{"compound": "Fe4NbO8 (iron niobium oxide)", "space_group": "Cc, #9", "method": "r2SCAN+U", "volume [Å³ per atom]": 11.4}
{"compound": "kaolinite Al2Si2O5(OH)4", "method": "r2SCAN+rVV10", "density [g/cm³]": 2.65, "energy above competing phases [meV/atom]": 10, "cohesive energy [eV/atom]": 5.53, "experiment": "density 2.65 g/cm³ (kaolinite, given as specific gravity)"}
{"compound": "ZnInGaS4", "space_group": "P63mc", "method": "r2SCAN+rVV10", "net magnetic moment [μB per atom]": 0.00}
{"compound": "ordered LiIn0.5Al0.5S2", "space_group": "I-4, #82", "system": "wavelength: 2090", "method": "at 2090 nm, r2SCAN carried to HSE06's gap by Miller's rule", "largest phase-matched effective d at 2090 nm [pm/V]": 6.03, "phase-matched d²/n³ at 2090 nm [pm²/V²]": 4.389, "powder's d at 2090 nm [pm/V]": 5.25, "largest d for like polarisations at 2090 nm [pm/V]": 7.17}
{"compound": "RbMn2O3(OH)", "space_group": "P-1, #2", "method": "r2SCAN+U+rVV10", "largest atomic moment [μB]": 3.33, "magnetisation [T]": 0.00, "lead of parallel spins over the best other order [meV per magnetic atom]": -34}
{"compound": "Hf2N2Te", "space_group": "I4/mmm, #139", "method": "r2SCAN+rVV10", "density [g/cm³]": 10.04, "energy above competing phases [meV/atom]": 92, "cohesive energy [eV/atom]": 6.69}
{"compound": "MnFeO2 (manganese iron oxide)", "space_group": "C2/m, #12", "system": "gap: HSE06, wavelength: 589, thickness: 500", "method": "r2SCAN+U with independent particles and HSE06's gap, at long wavelengths", "long-wave refractive index by independent particles": 2.16, "long-wave birefringence by independent particles": 0.024}
{"compound": "TmTa3O6 (thulium tantalum oxide)", "space_group": "P-62m, #189", "method": "DFT (PBE)", "formation energy [eV per atom]": -2.72}
{"compound": "LiMg(CN2)(N3)", "space_group": "P2/m, #10", "method": "r2SCAN+rVV10", "density [g/cm³]": 2.21, "energy above competing phases [meV/atom]": 82, "cohesive energy [eV/atom]": 4.87}
{"compound": "chalcopyrite AgInS2", "method": "r2SCAN meta-GGA", "volume [Å³ per atom]": 24.6, "experiment": "volume 24.16 Å³/atom (diffraction)"}
{"compound": "intermetallic Ti7Mo2Al5", "space_group": "R-3m, #166", "method": "DFT (PBE)", "bulk modulus [GPa]": 133}
{"compound": "intermetallic Mn2Rh", "space_group": "Pnma, #62", "method": "r2SCAN meta-GGA", "largest atomic moment [μB]": 3.83, "magnetisation [T]": 0.00, "size of the spin polarisation at Fermi level [%]": 0.0, "lead of parallel spins over the best other order [meV per magnetic atom]": -242}